First-principles data

PtNiCu₃Al₅ (Cm)
functional: PET-OMat-S (machine-learned potential)
remark: without LO-TO splitting
maximum zone-center phonon frequency (no LO-TO splitting): 389 cm^-1

BaK₂GeSSe₃ (P1)
functional: GW (G₀W₀@r2SCAN)
calculated minimum vertical band gap: 3.811 eV

Hf2TaNbS8 (P3m1)
functional: HSE06
remark: doubtful: it includes the strain energy of another functional's geometry
E_form: -1.39 eV per atom

TiPtGe (P4/nmm)
functional: PBEsol+DMFT
largest local d moment surviving at long times in the paramagnet: 0.041 μ_B
largest instantaneous d-electron local moment: 1.563 μ_B
m*/m_band: 1.081

Zn₂GeO₄ (R3̄)
functional: PET-OMAD-S+D3(BJ) (machine-learned potential)
lowest optical phonon frequency at Γ (imaginary shown as negative): 60.53 cm^-1

LiLa₂FeO₆ (R3̄), uniaxial strain ε = +0.75% along [0001]
functional: HSE06
remark: not the ground state
volume: 11.2 Å^3/atom

Nb2TaAu2 (I4/mmm)
functional: MS-PBEl
E_form: -0.23 eV per atom

LaMnSiN (P4/nmm), -3.6% uniaxial strain along [001]
functional: LDA
density of electronic states g(E) within roughly 0.2 eV on either side of the Fermi level: 0.411 states/eV per atom
near-EF spin polarization: 24.27 %
maximum local spin moment: 1.210 μ_B
MCA energy (positive for easy-axis anisotropy): 0.040 meV atom⁻¹
magnetocrystalline anisotropy constant K (K > 0 for an easy axis): 0.442 MJ/m³
orbital contribution to the magnetic moment of the most magnetic element: 0.039 μ_B

Sc₆MnGeN (F4̄3m)
functional: PET-OMat-S (machine-learned potential)
E_form: -0.56 eV per atom

MnCo₄Ge₆ (I4̄2m)
functional: r2SCAN
density of electronic states g(E) within roughly 0.4 eV on either side of the Fermi level: 0.337 states/eV per atom
near-EF spin polarization: -9.26 %
Voigt–Reuss–Hill shear modulus: 72.78 GPa
VRH Young's modulus: 187.1 GPa
C11: 263.7 GPa
C12: 77.63 GPa

CaGaP₂O₈ (C2/m)
functional: r2SCAN
E_form: -2.48 eV per atom

GeCl3F3Si (C2/m)
functional: LDA
remark: doubtful: it includes the strain energy of another functional's geometry
E_form: -1.80 eV per atom

SnH₇N₃O₃ (P2₁/c)
functional: r2SCAN+D3(BJ)
directionally averaged hole effective mass (harmonic mean): 2.993 mₑ

Ca₈Pd₅AuZn₂ (Fmm2), Fmm2 ordering, 50% unlike pairs
functional: mBEEF
remark: doubtful: it includes the strain energy of another functional's geometry
energy relative to the Fmm2 ordering with 33% unlike pairs: 16.04 meV atom⁻¹

Hg₃Bi₂S₂Cl₈ (C2/m)
functional: PET-MAD-S 1.6+D3(BJ) (machine-learned potential)
volume: 26.7 Å^3/atom
observed: volume 26.40 Å³/atom (293 K, diffraction)

CaCuFeGe2 (I-4m2), +2.4% biaxial strain in the (001) plane
functional: optB88-vdW
remark: not the ground state
density of electronic states g(E) within roughly 0.2 eV on either side of the Fermi level: 0.669 states/eV per atom
near-EF spin polarization: -29.72 %
maximum local spin moment: 2.010 μ_B

ordered Ga₀.₂Al₀.₈P₀.₂As₀.₈ (Imm2)
functional: HSE06
calculated minimum vertical band gap: 2.122 eV

Mg₅Sn₃ (P4/mmm)
functional: PBEsol
remark: without LO-TO splitting
maximum zone-center phonon frequency (no LO-TO splitting): 218 cm^-1

In₂Al₅P₃As₄ (R3m), under an applied pressure of 3 GPa
functional: PBEsol
volume: 22.4 Å^3/atom

C₈H₁₂P₄ (P1̄), under an applied pressure of 3 GPa
functional: r2SCAN+D3(BJ)
remark: doubtful
electron band mass: 1.38 mₑ

CaSnCd2O4 (Aem2)
functional: MACE-MPA-0+D3(BJ) (machine-learned potential)
B0: 95 GPa

MgCr₅O₈ (F4̄3m)
functional: r2SCAN-L
maximum local spin moment: 3.547 μ_B

NaCrS₂ (P3̄m1), in the unit cell of NaCrSe₂
functional: r2SCAN
net magnetic moment μ: 0.75 μB per atom

Ga₂Al₂BP₅ (R3m)
functional: r2SCAN
electron band mass: 0.22 mₑ

MoAu₈ (I4/mmm)
functional: HISS
density of electronic states g(E) within roughly 0.2 eV on either side of the Fermi level: 0.291 states/eV per atom
near-EF spin polarization: -23.24 %
maximum local spin moment: 3.151 μ_B

ordered Sr₀.₅Ca₀.₅Pt₂Sb₂ (P4mm), (001) biaxial strain, ε∥ = +4.5%, ε⊥ = 0
functional: MACE-MPA-0 (machine-learned potential)
strain energy Es: 40.11 meV atom⁻¹
direction-averaged in-plane stress σip (positive for tension): 5.429 GPa

WTa₂Al₈ (C2/m), uniaxially strained by -3% along [001], zero transverse strain
functional: PBEsol
density of electronic states g(E) within roughly 0.4 eV on either side of the Fermi level: 0.378 states/eV per atom
strain energy Es: 11.11 meV atom⁻¹
applied uniaxial stress (σ > 0 for tension): -7.876 GPa

Na2Ba2UO2S4 (P-1), +3.6% uniaxial strain along [001]
functional: DD-r2SCANH
calculated band-gap energy: 3.28 eV

LuSeO₃F (P1̄)
functional: HSE06
calculated minimum vertical band gap: 5.618 eV
median photon energy hν for optical transitions: 10.98 eV

La₂Ir₄GaGe₃ (P4̄m2), in the unit cell of La₂Ir₄GaSi₃
functional: HSE06
calculated band-gap energy: 0.00 eV

Mn₂SnAl (P4/mmm)
functional: PBEsol+SOC
density of electronic states g(E) within roughly 0.2 eV on either side of the Fermi level: 0.919 states/eV per atom
maximum local spin moment: 2.228 μ_B
highest atom-resolved orbital moment mL in absolute value: 0.040 μ_B

NbS (P6̄m2), +1.5% isotropic strain within the (0001) plane
functional: PBEsol+DMFT
largest local d moment surviving at long times in the paramagnet: 0.111 μ_B
largest instantaneous d-electron local moment: 1.721 μ_B
m*/m_band: 1.122